Simulation summary

MnCo$_3$Ni$_{12}$ (space group P4/mmm) was studied in DFT (PBEsol), where its V/N equals 10.5 A^3/atom. Within MACE-MPA-0 (machine-learned potential), Pb$_3$SrTa$_2$O$_9$ (space group P-3m1) is found to have a V/N of 16.3 A^3/atom. Within DFT (r2SCAN), TiVS$_2$ (space group P-3m1) is found to have a V/N of 14.1 A^3/atom. Cd$_3$Hg$_2$ZnTe$_6$ (space group Cm) (-3% biaxial strain in the (001) plane) was studied in DFT (PBEsol), where its V/N equals 32.1 A^3/atom. MgS (space group P6$_3$mc) (started as P63mc) was studied in DFT (PBEsol), where its V/N equals 22.5 A^3/atom. Measurements on MgS (Fm-3m) find a volume of 17.61 Å³/atom (diffraction). PbCdZnSe$_3$ (space group P3m1) was studied in hybrid DFT (HSE06), where its V/N equals 30.0 A^3/atom. K$_2$ZrTaO$_6$ (space group Fm-3m) was studied in HSEsol, where its V/N equals 13.3 A^3/atom. Na$_5$CrNi$_4$O$_{10}$ (space group R-3m) was studied in PBE+U, where its V/N equals 10.4 A^3/atom. Y$_2$O (space group P-3m1) was studied in DFT (PBEsol), where its V/N equals 19.9 A^3/atom. CsRbPtCl4Br2 (space group I-4m2) was studied in DFT (PBEsol), where its V/N equals 29.6 A^3/atom. Within DFT (r2SCAN), Al$_4$Co$_5$ (space group I4/mmm) is found to have a V/N of 12.0 A^3/atom. La2Fe2Al2C (space group C2/m) was studied in DFT (r2SCAN), where its V/N equals 19.0 A^3/atom. Within PBE+U, Ba$_5$Ni$_2$VO$_{10}$ (space group I4/mmm) is found to have a V/N of 16.1 A^3/atom. TiGe$_2$ (space group I4/mmm) was studied in DFT (r2SCAN), where its V/N equals 16.1 A^3/atom. In experiments on TiGe2 (Fddd), the volume is 15.97 Å³/atom (diffraction). Within HSE06+D3, ScSb3Se4Te2 (space group Cm) (-2% uniaxial strain along [010]) is found to have a V/N of 28.9 A^3/atom. CaAgSn2 (space group P4/nmm) was studied in hybrid DFT (HSE06), where its V/N equals 25.0 A^3/atom. Within DFT (r2SCAN), TiMo4 (space group C2/m) (+2% biaxial strain in the (010) plane) is found to have a V/N of 16.0 A^3/atom. Within rev-vdW-DF2, MgSn5O6 (space group P4mm) (-1% biaxial strain in the (001) plane) is found to have a V/N of 17.8 A^3/atom. BaFe$_2$Si (space group P6$_3$/mmc) was studied in hybrid DFT (HSE06) (remark: doubtful: the cell isn't fully relaxed), where its V/N equals 22.9 A^3/atom. Within DFT-LDA, Si$_7$C$_5$Ge$_2$ (space group R3m) (at 1 GPa) is found to have a V/N of 12.7 A^3/atom. K2UBr6 (space group Fm-3m) was studied in DFT (r2SCAN), where its V/N equals 36.4 A^3/atom. Sn$_3$P$_4$ (space group P-43m) (+1.6% biaxial strain in the (111) plane) was studied in DFT (PBEsol), where its V/N equals 24.8 A^3/atom. Within DFT (r2SCAN), ordered Ba$_{0.5}$Sr$_{0.5}$RuO$_3$ (space group Imm2) is found to have a V/N of 12.6 A^3/atom. Within rVV10, Sr$_2$SI$_2$ (space group R-3m) is found to have a V/N of 36.8 A^3/atom. Within PET-OMat-S (machine-learned potential), ordered Mg$_{0.2}$Cd$_{0.4}$Hg$_{0.4}$S (space group R3m) (at 8 GPa) is found to have a V/N of 23.0 A^3/atom. Within SCAN, Hf$_2$VSi$_2$ (space group P4/mbm) is found to have a V/N of 16.2 A^3/atom. CoRhAl$_5$ (space group R3m) was studied in DFT (PBEsol), where its V/N equals 14.3 A^3/atom. Within DFT (PBEsol), Ti$_2$NbPt (space group Ama2) is found to have a V/N of 15.9 A^3/atom. Fe3Pt2 (space group P-3m1) was studied in MACE-MPA-0 (machine-learned potential), where its V/N equals 15.9 A^3/atom. KRbLiHgF$_6$ (space group P4/nmm) was studied in DFT (r2SCAN), where its V/N equals 14.8 A^3/atom. Within HISS, Na$_2$Cu$_2$CaBi$_2$ (space group R-3m) is found to have a V/N of 25.1 A^3/atom. Cs$_2$TaCl$_4$I$_2$ (space group I4/mmm) was studied in hybrid DFT (HSE06), where its V/N equals 37.4 A^3/atom.